Compound; Symmetry; Case; experimental value; Functional; Remark; Result
Nb1 Re1 S2 Te2; No. 187; -; -; rev-vdW-DF2; -; mean atomic volume 22.0 Å3/atom
Au1 Pd1 Zn2; No. 225; -; -; MACE-MPA-0 (machine-learned potential); -; "elastic stiffness c11 121.9 GPa; elastic stiffness c12 122.8 GPa; elastic stiffness c44 59.84 GPa"
C1 Hf1 N8 Si4; No. 6; -; -; DFT-PBEsol; -; mean atomic volume 10.7 Å3/atom
rock-salt lead(II) sulfide; -; +1% axial strain in the [110] direction; unstrained PbS (Fm-3m): volume = 26.06 Å³/atom (250 K, diffraction); DFT-PBEsol; -; mean atomic volume 25.8 Å3/atom
Be1 Pb4 S1 Se4; No. 107; at 4.5 GPa; -; rev-vdW-DF2; -; mean atomic volume 24.5 Å3/atom
C3 Cr2 Nb2 Si1; No. 156; -; -; DFT (LDA); -; formation energy from the elements -0.25 eV/atom
bismuth scandate; No. 161; (0001) in-plane biaxial strain of -1.5%, no out-of-plane cell relaxation; -; DFT-HSE06; -; calculated smallest direct gap 4.301 eV
Mn1 Mo1 O6 Sr2; No. 225; at 2 GPa; Mn1 Mo1 O6 Sr2 (P21/c) at ambient pressure: volume = 12.81 Å³/atom (diffraction); MACE-MPA-0 (machine-learned potential); -; mean atomic volume 13.3 Å3/atom
Hf2 N4 Si1; No. 6; -; -; DFT-PBEsol; doubtful; direction-averaged hole mass mh (harmonic mean) 1.915 m₀
InScO3; C2/m; -; -; DFT-PBE; -; calculated electronic band gap 2.73 eV
ordered Ga₀.₅Al₀.₅As₀.₅Sb₀.₅; No. 156; +1% [11̄00] uniaxial strain, lateral dimensions fixed; -; DFT-PBE; -; "E_strain 0.734 meV/atom; stress along the uniaxial loading direction (positive for tension) 0.938 GPa"
As2 Mg1 Ru1; No. 160; -; -; DFT-PBE; -; mean atomic volume 23.8 Å3/atom
La2Lu2N3F3; Pm; +2% biaxial strain in the (001) plane; -; HSEsol; -; calculated smallest direct gap 3.037 eV
Fe2Pt3Ni3; Cmmm; at 15 GPa; -; DFT-PBE; -; "distance from Ni to its farthest first-shell neighbor 2.746 Å; volumetric strain -6.040 %"
ordered Ge₀.₅Sn₀.₅Se₂; No. 164; -; -; PBE+D3(BJ); -; "arithmetic mean of the Voigt and Reuss shear moduli 18.68 GPa; aggregate Young's modulus Y (VRH) 47.99 GPa; elastic stiffness c11 106.8 GPa; elastic stiffness c12 35.60 GPa; elastic stiffness c13 22.55 GPa; elastic stiffness c33 30.35 GPa"
InGaAlSb3; Imm2; -; -; PET-MAD-S 1.6 (machine-learned potential); -; mean atomic volume 31.1 Å3/atom
manganese selenide; No. 194; -; -; SevenNet-0 (machine-learned potential); not the ground state; lowest zone-center optical phonon frequency (negative if imaginary) 73.11 cm^-1
AuBSe2; P3m1; -4.5% biaxial strain in the (0001) plane; -; PBE+D3(BJ); doubtful; mean Fermi velocity ⟨vF⟩ 10.64 10⁵ m/s
C1 Ge1 Si4 Sn2; No. 8; (001)-plane biaxial strain: +0.75%; -; MACE-MPA-0 (machine-learned potential); -; mean atomic volume 21.3 Å3/atom
TiFeTe4; P2/m; -; -; DFT (LDA); doubtful: it includes the strain energy of another functional's geometry; formation energy from the elements -0.31 eV/atom
Nb2 Si4 Ti1 V1; No. 25; -; -; DFT-PBEsol; -; "cell length a 3.269 Å; unit-cell edge length b 7.797 Å; c 4.601 Å; volumetric mass density 5.621 g/cc; avg. NN distance rNN 2.558 Å; minimum first-shell distance around V 2.511 Å"
Se2 Sn1 Zn1; No. 166; -; -; PET-OMat-S (machine-learned potential); -; lowest zone-center optical phonon frequency (negative if imaginary) -51.04 cm^-1
ordered Mg₀.₇₅Zn₀.₂₅Te; No. 65; +3% axial strain in the [001] direction; -; DFT-r2SCAN; -; "cell length a 8.431 Å; unit-cell edge length b 11.58 Å; c 4.335 Å; volumetric mass density 5.090 g/cc; avg. NN distance rNN 2.813 Å; minimum first-shell distance around Te 2.657 Å"
ordered In₀.₅Al₁.₅O₃; No. 148; -; -; r²SCAN+D3(BJ); -; calculated electronic band gap 4.56 eV
B1 hafnium carbide; -; -1% axial strain in the [001] direction; unstrained HfC (Fm-3m): density = 12.7 g/cm³ (ceramic, 298 K); DFT-PBE; -; "volumetric mass density 12.61 g/cc; avg. NN distance rNN 2.305 Å; minimum first-shell distance around C 2.305 Å; distance from C to its farthest first-shell neighbor 2.333 Å; average transverse strain 0.176 %"
tin; No. 206; +1% axial strain in the [001] direction; -; PET-MAD-S 1.6 (machine-learned potential); -; "E_strain 0.571 meV/atom; stress along the uniaxial loading direction (positive for tension) 0.559 GPa"
Se1 Sn1 Te2 Zn2; No. 164; -; -; DFT-PBEsol; -; density of states N(E) averaged over approximately EF ± 0.2 eV 0.198 states/eV per atom
C3 Ge1 Sn1 Ti3; No. 156; lattice fixed to that of GeNb₃C₃Sn; -; rVV10; -; calculated electronic band gap 0.00 eV
monoclinic RhBi₂; -; (001)-plane biaxial strain: +3%; -; LAK; -; density of states N(E) averaged over approximately EF ± 0.4 eV 0.329 states/eV per atom
Ce1 Ru2 Si2; No. 139; -3% axial strain in the [100] direction; -; DFT-PBE; doubtful; "density of states N(E) averaged over approximately EF ± 0.2 eV 1.091 states/eV per atom; electron spin polarization in an energy window around EF 27.05 %"
ordered Hg₀.₅Cd₀.₅S₀.₅Se₀.₅; No. 25; lattice fixed to that of HgZnSSe; -; DFT (LDA); -; lowest zone-center optical phonon frequency (negative if imaginary) -37.26 cm^-1
Cr1 Fe3; No. 166; -; -; DFT-PBE; "not the ground state; doubtful"; total magnetic moment per atom 0.86 μB per atom